Computed values

Q: What does r2SCAN+SOC give for CsCl-type ScRu?
A: The cell volume per atom is 16.4 Å^3/atom.
In the lab, ScRu (Pm-3m) shows a volume of 16.43 Å³/atom (diffraction).

Q: What does PET-OMAD-S (machine-learned potential) give for TaTiSi$_{2}$ [Cmmm, orthorhombic] (+0.8% biaxial strain in the (010) plane)?
A: The cell volume per atom is 15.1 Å^3/atom.

Q: What does rigid-ion Morse (force field) give for Co$_{3}$Al$_{2}$GeO$_{8}$ [Imm2, orthorhombic] (-2.25% uniaxial strain along [100])?
A: The cell volume per atom is 9.7 Å^3/atom.

Q: What does DFT (r2SCAN) give for CaHgOS [P6$_{3}$mc, hexagonal] (-0.8% biaxial strain in the (0001) plane)?
A: The cell volume per atom is 19.7 Å^3/atom.

Task: estimate the MACE-MPA-0 (machine-learned potential) result for HfTa$_{2}$C$_{3}$ [I4/mmm, tetragonal].
Answer: cell volume per atom 11.6 Å^3/atom

Q: What does PBE+D3(BJ) give for HfTaSe$_{4}$ [P2/m, monoclinic]?
A: The cell volume per atom is 22.4 Å^3/atom.

Q: What does DFT (LDA) give for Zn$_{4}$SeS$_{3}$ [P$\bar{4}$3m, cubic]?
A: The cell volume per atom is 19.8 Å^3/atom.

Q: What does DFT (PBEsol) give for A15 Nb$_{3}$Ir (+1.2% biaxial strain in the (001) plane)?
A: The cell volume per atom is 16.9 Å^3/atom.
When unstrained Nb3Ir (Pm-3n) is measured, the volume is 16.89 Å³/atom (diffraction).

Q: What does DFT (r2SCAN) give for MgCd4ZnS6 [P3m1] (-1.2% biaxial strain in the (10-10) plane)?
A: The cell volume per atom is 23.7 Å^3/atom.

Task: estimate the PET-OMat-S (machine-learned potential) result for LiScCo$_{4}$Se$_{8}$ [F$\bar{4}$3m, cubic].
Answer: cell volume per atom 19.8 Å^3/atom

Task: estimate the PBE+D3(BJ) result for In$_{3}$Se$_{2}$S [Cm, monoclinic] (+1% biaxial strain in the (100) plane).
Answer: cell volume per atom 28.7 Å^3/atom

Task: estimate the DFT (LDA) result for Sb$_{2}$CO$_{5}$ [Imm2, orthorhombic] (at 4.5 GPa).
Answer: cell volume per atom 12.0 Å^3/atom

Task: estimate the PET-OMAD-S+D3(BJ) (machine-learned potential) result for ScCu2InO4 [C2/m] (+0.75% uniaxial strain along [001]).
Answer: cell volume per atom 12.9 Å^3/atom

Q: What does DFT (PBE) give for InAl$_{3}$P$_{2}$As$_{2}$ [Pmm2, orthorhombic]?
A: The cell volume per atom is 23.5 Å^3/atom.

Q: What does DFT (LDA) give for HfSnO4 [Cmmm]?
A: The cell volume per atom is 11.9 Å^3/atom.

Q: What does PET-OMat-S (machine-learned potential) give for In$_{7}$AlN$_{6}$Sb$_{2}$ [Pm, monoclinic]?
A: The cell volume per atom is 20.1 Å^3/atom.

Q: What does DFT (PBEsol) give for Sn$_{2}$Si$_{3}$Ge$_{5}$ [I$\bar{4}$m2, tetragonal] (-1.2% biaxial strain in the (001) plane)?
A: The cell volume per atom is 23.6 Å^3/atom.

Q: What does DFT (PBE) give for wurtzite BAs [P63mc]?
A: The cell volume per atom is 14.0 Å^3/atom.
In the lab, BAs (F-43m) shows a volume of 13.63 Å³/atom (diffraction).

Q: What does DFT (r2SCAN) give for CrB-type ThPt?
A: The cell volume per atom is 24.7 Å^3/atom.

Q: What does DFT (PBEsol) give for alpha-Ti [P63/mmc]?
A: The cell volume per atom is 16.8 Å^3/atom.
Experimentally, Ti (P63/mmc) has a volume of 17.66 Å³/atom (diffraction).

Q: What does GFN1-xTB (tight binding) give for spinel ZnGa$_{2}$O$_{4}$ [Fd$\bar{3}$m, cubic] (+1% uniaxial strain along [111])?
A: The cell volume per atom is 11.7 Å^3/atom.

Q: What does DFT (PBEsol) give for CaSnS$_{2}$ [Cmmm, orthorhombic]?
A: The cell volume per atom is 23.1 Å^3/atom.

Q: What does vdW-DF-cx give for InGaBi2 [R-3m]?
A: The cell volume per atom is 28.5 Å^3/atom.

Task: estimate the DFT (PBEsol) result for RuNb4VN6 [P3m1].
Answer: cell volume per atom 10.0 Å^3/atom

Q: What does DFT (PBE) give for CdMg$_{3}$O$_{4}$ [P3m1, trigonal]?
A: The cell volume per atom is 13.3 Å^3/atom.

Task: estimate the DFT (r2SCAN) result for Na$_{2}$Zn$_{2}$O$_{3}$ [P2$_{1}$/c, monoclinic] (-3.6% biaxial strain in the (100) plane).
Answer: cell volume per atom 12.2 Å^3/atom
Measurements on unstrained Na2Zn2O3 (P21/c) find a volume of 12.91 Å³/atom (diffraction).

Q: What does GFN1-xTB (tight binding) give for BP [P6$_{3}$/mmc, hexagonal]?
A: The cell volume per atom is 15.7 Å^3/atom.
Experimentally, BP (F-43m) has a volume of 11.77 Å³/atom (diffraction).

Q: What does DFT (LDA) give for In [Pm$\bar{3}$m, cubic]?
A: The cell volume per atom is 26.6 Å^3/atom.
As measured, In (I4/mmm) has a volume of 26.14 Å³/atom (diffraction).

Q: What does PBE+D3(BJ) give for MgSn3Cd2O6 [P4mm] (at 4.5 GPa)?
A: The cell volume per atom is 14.7 Å^3/atom.

Q: What does rSCAN give for BNO$_{4}$ [I$\bar{4}$, tetragonal]?
A: The cell volume per atom is 8.0 Å^3/atom.

Task: estimate the MACE-MPA-0 (machine-learned potential) result for Ba$_{2}$ZrTiO$_{6}$ [P4/mmm, tetragonal].
Answer: cell volume per atom 14.2 Å^3/atom

Q: What does DFT (r2SCAN) give for fluorite-type CoSi2 [Fm-3m]?
A: The cell volume per atom is 12.5 Å^3/atom.
Experiment gives it a volume of 12.87 Å³/atom (diffraction).